Simulation summary

Stillinger-Weber (force field) gives rhombohedral ordered Hg₀.₅Zn₀.₅Se (space group R3m) (remark: without LO-TO splitting) a top optical phonon of 317 cm-1. DFT-LDA gives HfO2 (space group P42/nmc) (+0.75% biaxial strain in the (001) plane) (remark: without LO-TO splitting) a top optical phonon of 679 cm-1. Measurements on unstrained HfO2 (monoclinic, P21/c) find a highest zone-centre phonon of 774 cm⁻¹ (highest Raman-active mode, Raman spectroscopy). PET-OMAD-S (machine-learned potential) gives tetragonal tungsten triselenide (WSe₃) (space group P4/nmm) (remark: without LO-TO splitting) a top optical phonon of 329 cm-1. DFT (PBEsol) gives tetragonal strontium chromate (SrCrO₄) (space group I4₁/amd) (on the lattice of CaCrO4) (remark: without LO-TO splitting) a top optical phonon of 991 cm-1. As measured, unstrained SrCrO4 (P21/c) has a highest zone-centre phonon of 970 cm⁻¹ (single crystal, Raman spectroscopy).